DFT results

| formula | symmetry | case | theory | remark | result | experiment |
|---|---|---|---|---|---|---|
| chalcopyrite AgAlSe2 | - | sodium at the aluminum position, 10% Na substitution | PBEsol | - | calculated largest energy gap near the Fermi level 1.063 eV; calculated HOMO-LUMO gap 0.000 eV | undoped AgAlSe2 (I-42d): band gap = 2.55 eV |
| H2FePO5 | C2/c | - | HSE12 | not the ground state | calculated largest energy gap near the Fermi level 3.964 eV; calculated HOMO-LUMO gap 3.964 eV; maximum local spin moment 4.226 μB | - |
| Ga2O3 | R3m | tin at the gallium position (5-fold site), substitution level 1/14 | HSE06 | - | calculated largest energy gap near the Fermi level 2.951 eV; calculated HOMO-LUMO gap 0.000 eV | undoped Ga2O3 (β, C2/m): band gap = 4.6 eV |
| RbBeCl3 | C2/m | - | r2SCAN+D4 | - | calculated largest energy gap near the Fermi level 6.539 eV; calculated HOMO-LUMO gap 6.539 eV | - |
| ScAgTl2F6 | I4/m | - | B3LYP | - | calculated largest energy gap near the Fermi level 4.840 eV; calculated HOMO-LUMO gap 4.840 eV | - |
| Hf2Zr2VS10 | C2/m | - | r2SCAN+rVV10 | - | calculated largest energy gap near the Fermi level 0.279 eV; calculated HOMO-LUMO gap 0.279 eV | - |
| Ga2AlAs3 | R3 | - | DD-PBE0 | - | calculated largest energy gap near the Fermi level 1.288 eV; calculated HOMO-LUMO gap 1.288 eV | - |
| Li3BiO4 | P2/c | neutral oxygen vacancy (5-fold site), 32-atom simulation cell | HSE06@PBE | - | calculated largest energy gap near the Fermi level 1.711 eV; calculated HOMO-LUMO gap 1.711 eV | - |
| Cs2HfF4Cl2 | C2/m | neutral chlorine vacancy, 36-atom simulation cell | HSEsol | - | calculated largest energy gap near the Fermi level 4.575 eV; calculated HOMO-LUMO gap 1.724 eV; total spin moment per cell 1 μB | - |
| Cd4SnGeO8 | C2/m | - | RS-DDH | - | calculated largest energy gap near the Fermi level 2.336 eV; calculated HOMO-LUMO gap 2.336 eV | - |
| Fr2Ga3 | Fmmm | indium at the gallium position (5-fold site), substitution level 1/18 | r2SCAN0+SOC | - | calculated largest energy gap near the Fermi level 0.808 eV; calculated HOMO-LUMO gap 0.808 eV | - |
| Ag2ZnSiO4 | Pc | indium at the zinc position, substitution level 1/4 | HSE06 | - | calculated largest energy gap near the Fermi level 1.815 eV; calculated HOMO-LUMO gap 0.000 eV | - |